First-principles data

We ran MACE-MPA-0 (machine-learned potential) on Mg₂ZnS₃ [No. 156] (remark: without LO-TO splitting) and found that its highest-frequency Γ mode without LO–TO splitting is 367 1/cm. When Zr₂NbRu₃Si₃ [No. 38] (-3% strain applied along the [010] axis) is calculated with MS2, the DOS within ~0.2 eV of EF is 0.564 states/eV per atom. When Ge9Si [R3m] (-1.5% biaxial strain in the (0001) plane) is calculated with Tersoff (force field), the E(ε) − E(0) is 6.077 meV per atom and the average in-plane stress (tensile positive) is -2.966 GPa. When Rb₂TaCl₆ [No. 225] is calculated with DFT (PBEsol), the lowest optical phonon frequency at Γ (imaginary shown as negative) is 51.72 1/cm. We ran MACE-MPA-0 (machine-learned potential) on Hf₄ZrC₄O [No. 160] and found that its formation enthalpy is -1.38 eV/atom. We ran DFT-LDA on MoWP₂I₂ [No. 187] and found that its formation enthalpy is -0.13 eV/atom. When RuSi₂ [No. 225] is calculated with PW91, the DOS within ~0.2 eV of EF is 0.779 states/eV per atom and the ⟨vF⟩ is 5.325 10⁵ m/s. We ran SevenNet-l3i5 (machine-learned potential) on LaScIn₆ [No. 123] (+3.6% (001) biaxial strain) and found that its volume per atom is 25.9 Å^3/atom. When Cd₂SnO₄ [No. 55] is calculated with DFT (r2SCAN), the Debye characteristic temperature from elastic data is 380.5 K. We ran r2SCAN+rVV10 on rock-salt PbSe and found that its bulk modulus K is 56 GPa. Experiment gives it a bulk modulus of 48.5 GPa. When HfZrTa₂Si₄ [No. 6] is calculated with PET-OMat-S (machine-learned potential), the lowest optical phonon frequency at Γ (imaginary shown as negative) is 112.1 1/cm. When NbMo [R-3m] is calculated with DFT (r2SCAN), the D_calc is 9.118 g/cm³, the avg. NN distance rNN is 2.734 Å, the cell parameter a is 3.100 Å, the unit-cell edge length c is 12.40 Å and the shortest Mo–X distance (X any atom) is 2.734 Å. We ran DFT (PBE) on Hf3Zr3N4 [Cm] (remark: doubtful: it includes the strain energy of another functional's geometry) and found that its formation enthalpy is -1.51 eV/atom. When Mg₄N [No. 221] is calculated with DFT (PBEsol), the DOS within ~0.2 eV of EF is 0.370 states/eV per atom, the shear modulus (VRH average) is 41.37 GPa, the VRH Young's modulus is 102.4 GPa, the elastic stiffness coefficient c11 is 101.4 GPa, the elastic stiffness coefficient c12 is 46.78 GPa and the elastic stiffness coefficient c44 is 54.66 GPa. When SnGeTe₂ [No. 74] is calculated with DFT-LDA, the formation enthalpy is -0.17 eV/atom. We ran DFT (PBE) on Na₂NiTiO₄ [No. 10] (+0.75% (100) biaxial strain) and found that its volume per atom is 10.8 Å^3/atom. When SnO [No. 31] is calculated with PBE+D3(BJ), the longest O–neighbour distance in the first coordination sphere is 2.169 Å. When MnCoPtNi [No. 47] is calculated with DFT (PBEsol), the ⟨vF⟩ is 2.422 10⁵ m/s and the largest atomic spin magnetic moment is 2.862 μ_B. When a sheet of CdPbO2 (-1% biaxial strain in its plane) is calculated with DFT (PBEsol), the avg. NN distance rNN is 2.210 Å, the thickness between the outermost atoms is 1.746 Å, the shortest Pb nearest-neighbour distance is 2.344 Å and the longest Pb–neighbour distance in the first coordination sphere is 2.344 Å. When rutile MgF2 [P42/mnm] (+1.5% biaxial strain in the (001) plane) is calculated with HSE06@PBE, the calculated electronic band gap is 9.00 eV. In experiments on unstrained MgF2 (P42/mnm), the optical gap is 11.8 eV (single crystal). We ran PET-OMat-S+D3(BJ) (machine-learned potential) on Hf₂ZrTiO₈ [No. 21] and found that its volume per atom is 13.5 Å^3/atom. We ran DFT (PBEsol) on Cd₂Zn₂S₃Se [No. 160] (-1.5% strain applied along the [0001] axis) and found that its electron band mass is 0.11 mₑ. When zinc-blende AlP [No. 216] is calculated with DFT (PBE), the electron band mass is 0.33 mₑ. When Ni₂In₃ [No. 164] is calculated with MS2, the volume per atom is 17.3 Å^3/atom. In the lab, it shows a volume of 17.65 Å³/atom (diffraction). When a nanosheet of GeSb₂SeTe₃ (εyy = +3.6%, other strain components zero, y in-plane and ⊥ shortest lattice vector) is calculated with PBE0@PBE (remark: doubtful), the ionisation energy is 6.30 eV. We ran PBEsol0 on LaBiIn2O6 [P-3m1] (-0.8% biaxial strain in the (0001) plane) and found that its calculated minimum direct band gap is 4.298 eV. We ran DFT-LDA on Pb₃C₂Ge [No. 156] (remark: doubtful: it includes the strain energy of another functional's geometry) and found that its formation enthalpy is 1.22 eV/atom. When Ca₂LaVO₆ [No. 14] is calculated with PBE+U, the formation enthalpy is -3.13 eV/atom. When Ga₂Al₃P₃As₂ [No. 160] (+2.25% strain applied along the [0001] axis) is calculated with DFT (PBE), the volume per atom is 22.2 Å^3/atom. When In₂AlAs₃ [No. 119] is calculated with DFT (PBEsol) (remark: doubtful: the gap is so narrow that the bands may be crossed or inverted), the calculated minimum direct band gap is 0.023 eV. We ran DFT (PBEsol) on ScNbO₄ [No. 4] (remark: doubtful) and found that its mh* (harmonic average over directions) is 2.887 mₑ. We ran DFT (PBEsol) on InGaO₃ [No. 161] (-0.8% strain applied along the [11-20] axis) and found that its cell parameter a is 5.265 Å, its unit-cell edge length c is 13.83 Å, its D_calc is 7.020 g/cm³, its avg. NN distance rNN is 1.974 Å, its shortest Ga nearest-neighbour distance is 1.937 Å and its longest Ga–neighbour distance in the first coordination sphere is 2.111 Å.